{"compound": "rutile germanium dioxide", "system": "[001]–[100] shear strain: +1.5%", "method": "DFT-r2SCAN", "remark": "without LO-TO splitting", "highest Γ-point phonon frequency [cm-1]": 853, "observed": "unstrained GeO2 (rutile-type, P42/mnm): highest zone-centre phonon = 873 cm⁻¹ (300 K, micro-Raman spectroscopy)"}
{"compound": "TiSe2 (titanium diselenide)", "space_group": "R3m, rhombohedral", "method": "rVV10", "mean density of states in a window of roughly ±0.2 eV centred on EF [states/eV per atom]": 0.716, "average band velocity magnitude at EF [10⁵ m/s]": 1.484}